Q: What does mBJ give for Ge3N4 in I-43d?
A: The calculated widest gap near the Fermi level is 3.160 eV and the calculated gap between filled and empty levels is 3.160 eV.

Task: estimate the RPBE result for a (100)-oriented surface of ZrSiO₄ in I4̄m2 (5.6 Å thick layer).
Answer: calculated smallest direct gap 3.340 eV

Q: What does GGA-PBEsol give for MgBaLi₂P₂O₈ in P3̄?
A: The lattice constant a is 5.041 Å and the lattice constant c is 7.060 Å.

Q: What does DFT-LDA give for a (001)-oriented surface of rock-salt HfC (16.1 Å thick layer)?
A: The work function is 4.47 eV.
In the lab, HfC (Fm-3m) shows a work function of 3.4 eV.

Task: estimate the GGA-PBEsol result for a neutral Be-on-Zn antisite (Be(Zn)) in beryllium zinc selenide BeZnSe₂ in P3m1 (supercell size: 36 atoms, reference: pure elements).
Answer: formation energy -0.37 eV

Q: What does GGA-PBEsol give for a substitutional Pd impurity at the Cu site (Pd(Cu)) in calcium copper phosphide CaCuP in P6₃/mmc (on 1 of 8 sublattice sites) (remark: doubtful: the average over energy may be far from the value at the Fermi level itself, and can even change the other way)?
A: The density of states within about 0.4 eV of the Fermi level is 0.137 states/eV per atom.

Task: estimate the PBE+D3 result for a (112̄0)-oriented surface of GeSiCSn in P3m1 (3.7 Å thick layer) (remark: doubtful: it includes the strain energy of another functional's geometry).
Answer: surface energy 0.94 J/m²

Q: What does r²SCAN give for a (010)-oriented surface of Ge₂Sb₂Te₅ in Cm (9.0 Å thick layer) (remark: doubtful)?
A: The work function is 4.67 eV.
Experiment gives Ge2Sb2Te5 (metastable rock salt, Fm-3m) a work function of 5.1 eV (film, (111) face, laser photoemission).

Task: estimate the PBE+D3(BJ) result for ordered SnS₀.₅Te₁.₅ in P2/m.
Answer: mean distance from Te to its 3 nearest neighbours 2.984 Å

Task: estimate the GGA-PBEsol result for a 2D slab of CrSeTe in P3m1 (number of layers: 1) (remark: doubtful: it includes the strain energy of another functional's geometry).
Answer: formation energy -0.26 eV per atom

Q: What does DFT-LDA give for a sheet of TiCrBr6?
A: The work function is 5.27 eV.

Q: What does HSE06@PBE give for a neutral O-site vacancy (V(O)) (next to 1 Hf and 2 Sn) in Sn₂HfGeO₈ in Immm (24-site supercell)?
A: The calculated widest gap near the Fermi level is 1.253 eV and the calculated gap between filled and empty levels is 1.253 eV.

Q: What does DFT-LDA give for Al substituting for Hf (site 1 of 2) in Hf3SnO8 in Immm (1 in 6) (remark: doubtful: the moment doesn't fit the electron count, so bands are partly filled on this k-mesh)?
A: The net spin moment of the cell is 0.626 μB and the largest spin moment on one atom is 0.073 μB.

Q: What does GGA-PBEsol give for ordered HfSi₀.₅Ge₀.₅ in Pmmm?
A: The volume is 17.6 Å³ per atom.

Q: What does GGA-PBE give for a (010)-oriented surface of Hg₄CdSe₄Te in Imm2 (6.7 Å thick layer)?
A: The ionization energy is 5.16 eV.

Q: What does PET-MAD-S 1.6 (machine-learned potential) give for the (11-20) surface of In4AlN2Sb3 in R3m (6.2 Å film)?
A: The surface energy is 0.34 J/m².

Q: What does PBE+D3(BJ) give for a (0001)-oriented surface of ilmenite-type SnZnO₃ (14.3 Å thick layer)?
A: The ionization energy is 7.04 eV.

Q: What does GGA-PBEsol give for a neutral N vacancy (next to 3 Mo and 1 W) in TaW2MoN4 in P3m1 (32-atom cell)?
A: The density of states within about 0.4 eV of the Fermi level is 0.636 states/eV per atom.

Q: What does WC give for a substitutional Rb impurity at the Ba site (Rb(Ba)) in SrBaF₂I₂ in R3̄m (on 1 of 4 sublattice sites) (remark: doubtful: the moment doesn't fit the electron count, so bands are partly filled on this k-mesh)?
A: The net spin moment of the cell is 0.555 μB and the largest spin moment on one atom is 0.043 μB.

Q: What does GGA-PBE give for the (010) surface of Li2TaNbO6 in Amm2 (9.8 Å film)?
A: The calculated band gap is 3.02 eV.

Q: What does PBE0@PBE give for WSSe in P3̄m1?
A: The calculated widest gap near the Fermi level is 1.881 eV and the calculated gap between filled and empty levels is 1.881 eV.
Experimentally, WSSe (P3m1) has an optical gap of 1.84 eV (film, 1 layer, photoluminescence band centre).

Q: What does GGA-PBEsol give for a substitutional Nb impurity at the Hf site (Nb(Hf)) (site 1 of 2) in HfSiC₂ in Cm (-1.5% biaxial strain in the (112̄0) plane (indexed on the ordered cell), 1 in 8)?
A: The net spin moment of the cell is 0.996 μB and the largest spin moment on one atom is 0.168 μB.

Q: What does GGA-PBE give for a (100)-oriented surface of ordered Sn₀.₅Ge₀.₅O₂ in Cmmm (6.5 Å thick layer)?
A: The ionization energy is 8.11 eV.

Task: estimate the PET-MAD-S 1.6 (machine-learned potential) result for the (111) surface of Au in Fm-3m (7.1 Å film).
Answer: surface energy 0.85 J/m²
Experiment gives Au (fcc, Fm-3m) a mean surface energy of 1.4 J/m² (solid surface tension).